First-principles data

Q: What does DFT-PBEsol give for Ti4Ag3Au5 in Imm2, #44?
A: The mean atomic volume is 16.7 Å3/atom.

Q: What does DFT (r2SCAN) give for Ta2Pd3 in I4/mmm, #139?
A: The mean atomic volume is 15.9 Å3/atom.

Q: What does DFT-PBEsol give for Ca4Mg2As2BiSb in Cm, #8?
A: The mean atomic volume is 27.6 Å3/atom.

Q: What does DFT (r2SCAN) give for Y2AuCuSi2 in P-6m2, #187?
A: The mean atomic volume is 19.7 Å3/atom.

Q: What does DFT-PBEsol give for Rh3Ga in Pm-3m?
A: The mean atomic volume is 13.6 Å3/atom.

Q: What does DFT (r2SCAN) give for Cu2HgGeTeS3 in Cm, #8?
A: The mean atomic volume is 21.9 Å3/atom.

Q: What does r²SCAN+D3(BJ) give for GeAsSe in C2/m?
A: The mean atomic volume is 24.9 Å3/atom.
When GeAsSe (Pnna) is measured, the volume is 24.94 Å³/atom (diffraction).

Task: estimate the DFT-PBEsol result for Zr2CuZn6 in P-3m1, #164.
Answer: mean atomic volume 15.3 Å3/atom

Q: What does hybrid DFT (HSE06) give for Si2PN in P2/m, #10?
A: The mean atomic volume is 16.3 Å3/atom.

Task: estimate the DFT (r2SCAN) result for RuIr in P-3m1, #164.
Answer: mean atomic volume 13.9 Å3/atom

Q: What does PET-OMat-S (machine-learned potential) give for Sc2Pt7RhIn6 in Pm?
A: The mean atomic volume is 18.0 Å3/atom.

Q: What does PET-OMat-S (machine-learned potential) give for Mn2HfZr2S8 in C2/m, #12?
A: The mean atomic volume is 21.7 Å3/atom.

Q: What does MACE-MPA-0 (machine-learned potential) give for Rh2Pd in P-3m1, #164?
A: The mean atomic volume is 14.5 Å3/atom.

Task: estimate the DFT (r2SCAN) result for RaCrS2 in P4/nmm, #129.
Answer: mean atomic volume 25.5 Å3/atom

Q: What does DFT (r2SCAN) give for HfMoN2 in Pnma, #62?
A: The mean atomic volume is 10.8 Å3/atom.

Q: What does DFT-PBEsol give for Al3GaN2PSb in Amm2?
A: The mean atomic volume is 16.3 Å3/atom.